Calculated properties

r²SCAN run on Y3Pd20P6 [Fm-3m] finished: average Bader volume of Y = 14.2 Å³, average Bader volume of Pd = 16.8 Å³, average Bader volume of P = 12.4 Å³
r²SCAN run on La5Sn2Sb [I4/mcm], 119Sn Mössbauer spectrum finished: Sn isomer shift δ (vs. CaSnO₃ or SnO₂) = 1.93 mm/s, quadrupolar splitting for Sn = -1.07 mm/s, electric field gradient (EFG) Vzz at tin nuclei = 11.7 ×10²¹ V/m², η of the EFG at Sn = 0.83
r2SCAN+rVV10 run on monoclinic Pu₂Rb₃S₆U [C2/m, no. 12] finished: average net Bader charge per Rb atom = 0.79 e, average net Bader charge per U atom = 2.00 e, average net Bader charge per Pu atom = 1.78 e, average net Bader charge per S atom = -1.32 e
r²SCAN run on monoclinic Mo₆Ta₂V₃ [C2/m, no. 12] finished: N(EF) with SOC = 0.62 per eV per atom
r2SCAN+rVV10 run on monoclinic Cs₃Tb₂Te₆Y [C2/m, no. 12] finished: atomic volume = 38.9 Å^3/atom
r2SCAN + spin-orbit coupling run on trigonal AgCaCl₆Sc [P3̄1c, no. 163] finished: energy separation of the spin-split valence bands = 0.00 meV, valence-band spin-splitting strength αv = 0.00 eV Å, spin splitting of the conduction band = 0.00 meV, linear spin-splitting coefficient of the conduction band = 0.00 eV Å
r2SCAN+rVV10 run on Ag2AuSiTe4 [I-42m] finished: shear modulus = 11.3 GPa, Young's modulus (Y) = 31.8 GPa, Poisson ratio = 0.40, density = 6.67 g/cm³, inverse volume compressibility = 54.2 GPa, elastic anisotropy index Aᵁ = 1.4
r²SCAN run on tetragonal B₂CoFe₄Si [I4/mcm, no. 140] finished: magnetization = 1.52 T, Fermi-level spin polarization = -54 % [lab value: B2CoFe4Si (alloy, tetragonal Cr5B3 type, I4/mcm): saturation moment per atom 0.905 μB (5 K, SQUID magnetometry)]
r²SCAN run on FeRhAs [P21/m] finished: occupation n_4p per As atom = 3.6, band center ε_4p − EF of occupied As states = -5.34 eV
r²SCAN run on cubic AgZn₇ [Fm3̄m, no. 225] finished: volume-normalised absorption cross-section of a small spherical particle in water over 400–700 nm = 6.5 μm²/μm³, volume-normalised absorption cross-section of a small spherical particle in water over 700–1350 nm = 0.91 μm²/μm³
r2SCAN+rVV10 run on triclinic C₁₃H₉IN₂O₂ [P1̄, no. 2] finished: average Bader volume of C = 10.6 Å³, average Bader volume of H = 6.3 Å³, average Bader volume of O = 16.8 Å³, average Bader volume of N = 11.5 Å³, average Bader volume of I = 44.9 Å³
HSE06 run on Ag2NiPdF6 [P-1] finished: highest Ni on-site moment magnitude within atom-centered spheres = 1.74 Bohr magnetons
r2SCAN+rVV10 run on CsRbTiSe2S [C2/m] finished: m* of holes at 16° from the c-axis = 3.6 m₀, hole effective mass at 16° from the normal to the bc plane = 5.8 m₀, mh* (∥ b) = 12 m₀
r²SCAN run on tetragonal SnTa₂ [I4/mmm, no. 139] finished: electric field gradient (EFG) Vzz at tantalum nuclei = -12.7 ×10²¹ V/m², η of the EFG at Ta = 0.00, Ta NQCC (absolute value) = 973 MHz, maximum tantalum nuclear quadrupole resonance (NQR) frequency = 209 MHz, electric field gradient (EFG) Vzz at tin nuclei = -4.47 ×10²¹ V/m², η of the EFG at Sn = 0.00
r²SCAN run on orthorhombic CuNi₁₄Rh [Amm2, no. 38] finished: shortest Ni–Ni distance = 2.45 angstrom, dNN(Ni–Cu) = 2.48 angstrom, dNN(Rh–Cu) = 2.48 angstrom
r2SCAN+rVV10 run on rhombohedral As₂MgRb₄ [R3̄m, no. 166] finished: electric field gradient (EFG) Vzz at magnesium nuclei = -5.61 ×10²¹ V/m², η of the EFG at Mg = 0.00, Mg NQCC (absolute value) = 27.0 MHz, maximum magnesium nuclear quadrupole resonance (NQR) frequency = 8.10 MHz, electric field gradient (EFG) Vzz at arsenic nuclei = 3.30 ×10²¹ V/m², η of the EFG at As = 0.00